DFT results

Li$_3$NbTe$_4$ in P$\bar{4}$3m / PET-OMAD-S (machine-learned potential) / enthalpy of formation -0.60 eV/atom
fluorite CdF2 in Fm-3m, (110) surface, 15.2 Å film / PBE0@PBE / electron affinity 3.67 eV; vs observed: CdF2 (fluorite, Fm-3m): electron affinity = 4 eV (single crystal, photoemission yield)
2H-WTe$_2$ in P6$_3$/mmc, two-dimensional (2D) nanosheet, 2 layers / rev-vdW-DF2 / calculated lowest direct band-gap energy E$_{dir}$ 1.041 eV
Si$_2$CGe in P3m1, neutral Ge-on-C antisite defect (site 2 of 2), 32-atom cell, from the pure elements / DFT (PBE) (remark: doubtful: it includes the strain energy of another functional's geometry) / defect formation enthalpy ΔH$_f$ 0.65 eV
Li, (0001)-oriented film, about 10 Å thick, with Sc for the outermost Li / DFT (PBEsol) / calculated band-gap energy 0.00 eV
Co$_4$SiGe$_3$ in Im$\bar{3}$m / PET-OMat-S (machine-learned potential) / bulk modulus B 159 GPa
GeBi$_2$Te$_4$, neutral Te vacancy (3-fold site) in a sheet, 28-atom cell, from the pure elements / DFT (PBE) / defect formation enthalpy ΔH$_f$ 1.38 eV
NbWO$_4$ in F222 / DFT-LDA / calculated density 8.641 g/cm³ / average nearest-neighbour interatomic distance 1.978 Å / average distance between Nb and its 6 nearest neighbours 2.027 Å / average distance between W and its 6 nearest neighbours 2.016 Å
CaNi$_4$PbSi$_2$ in P$\bar{6}$m2, Fe-for-Ni substitution (7-fold site), 1 in 16 / DFT (PBEsol) / energy of substitution 0.92 eV
Nb$_2$CP MAX phase(11$\bar{2}$0), 6.5 Å film / r2SCAN meta-GGA / DOS within ~0.2 eV of E$_F$ 0.509 states/eV per atom
Mg$_3$ZnO$_4$ in P$\bar{4}$3m / PET-MAD-S 1.6 (machine-learned potential) / polycrystalline shear modulus in the Voigt-Reuss-Hill approximation 48.41 GPa / E$_{VRH}$ 129.1 GPa / ZnO–MgO mixing energy (F$\bar{4}$3m endmembers as reference) -5.561 meV/atom
Al$_2$NP in P3m1 / DFT-LDA / V/N 14.6 Å3/atom
AgAl$_3$(010) in C2/m, 7.4 Å film / SevenNet-0 (machine-learned potential) / E$_{surf}$ 0.64 J m-2
CdCl2-type CoCl$_2$ / rev-vdW-DF2 / enthalpy of formation -0.68 eV/atom; vs observed: formation enthalpy = -325.5 kJ/mol (CdCl2 type)
Au$_5$Ag(110) in C2/m, 5.4 Å film / DFT (PBE) / work function φ 5.02 eV
MnVC$_2$(11$\bar{2}$0) in P$\bar{6}$m2, 5.4 Å film / PET-OMat-S (machine-learned potential) / E$_{surf}$ 3.04 J m-2
MgAl$_2$O$_4$ in Imma, F-for-O substitution (next to 2 Al and 2 Mg), 12.5% F / DFT (PBEsol) / lattice parameter a 5.885 Å / b 5.644 Å / c-axis lattice parameter 8.275 Å / average of the 4 shortest interatomic distances from the doping site 2.200 Å / relative change in mean atomic volume 5.082 %
HfNbCN in R3m, Zr-for-Nb substitution, 1 in 7 / SevenNet-l3i5 (machine-learned potential) / energy of substitution -1.13 eV
Sr, (10$\bar{1}$0)-oriented film, about 11 Å thick, with Ba for the outermost Sr / r2SCAN meta-GGA / work function φ 2.37 eV
MnP-type PtGe(001), 15.2 Å film / optB86b-vdW / calculated band-gap energy 0.00 eV; vs observed: bulk PtGe (Pnma): band gap = 0 eV (a metal, no gap)
Sn$_3$SeTe$_2$(11$\bar{2}$0) in P$\bar{3}$m1, 4.5 Å film / DFT (PBE) / electron affinity 3.70 eV
C49 TiSi$_2$ in Cmcm, Hf-for-Ti substitution, 10% Hf / DFT (PBE) / DOS within ~0.4 eV of E$_F$ 0.296 states/eV per atom
Zn5Se3Te2 in Imm2, (100) surface, 8.2 Å film / DFT (PBEsol) / average nearest-neighbour interatomic distance 2.439 Å / film thickness (nucleus to nucleus) 6.906 Å / shortest interatomic distance 2.387 Å
anatase TiO$_2$, N-for-O substitution, under +2.4% of biaxial strain in the (001) plane, 1 in 20 / DFT (PBE) / net spin magnetic moment per cell 1 μB / largest single-site spin moment (m$_{max}$) 0.543 μB